Calculated properties

PBE run on w-indium mononitride, under uniaxial strain of -1.5% in the [0001] direction finished: E_strain = 1.835 meV per atom, uniaxial stress (tension positive) = -2.390 GPa
PET-OMAD-S+D3(BJ) (machine-learned potential) run on SnSi3CGe3 [Cm], +2% uniaxial strain along [100] finished: average volume per atom = 18.9 Å^3/atom
vdW-DF-C09 run on L12 Ir3Ta [Pm-3m, #221], +2.25% biaxial (001) strain at constant perpendicular cell length finished: calculated band gap = 0.00 eV
PET-OMat-S (machine-learned potential) run on WSeO6 [P4/mmm, #123] finished: lowest ω_opt(Γ) (< 0 if imaginary) = -282.5 cm^-1
r²SCAN+D3(BJ) run on WMo2NbSe8 [Pmm2, #25], (010) plane strained biaxially by +0.75% finished: cell parameter a = 3.367 angstrom, lattice parameter b = 12.85 angstrom, lattice parameter c = 5.835 angstrom, mass density = 7.240 g/cc, mean NN distance = 2.540 angstrom, shortest bond length from Mo to its first coordination sphere = 2.535 angstrom
SevenNet-0 (machine-learned potential) run on rutile magnesium difluoride, under uniaxial strain of -4.5% in the [100] direction (remark: without LO-TO splitting) finished: highest phonon wavenumber at q = 0 (without LO–TO splitting) = 479 cm^-1; vs expt.: unstrained MgF2 (rutile, P42/mnm): highest zone-centre phonon 511.2 cm⁻¹ (single crystal, 300 K, Raman spectroscopy)
revPBE run on Na2SiO3 (disodium metasilicate) [Cmc21, #36], (010) plane strained biaxially by +1.2% finished: calculated minimum direct band gap = 4.488 eV
PBE+D3(BJ) run on SiO2 [P6222], +3% uniaxial strain along [0001] finished: calculated band gap = 5.84 eV; vs expt.: unstrained SiO2 (amorphous, fused silica): band gap 8.9 eV
PET-OMAD-S (machine-learned potential) run on Sn2Ag [P6/mmm, #191], under 2 GPa finished: average volume per atom = 22.6 Å^3/atom
PBEsol run on InGa2P3 [P3m1, #156] finished: average volume per atom = 21.8 Å^3/atom
mBJ run on Zn2PbO4 [Fd-3m] finished: electron effective mass m* = 0.25 m0
PBEsol run on MgBa2Cl4I2 [I4/mmm, #139] finished: mh* (harmonic average over directions) = 1.269 m0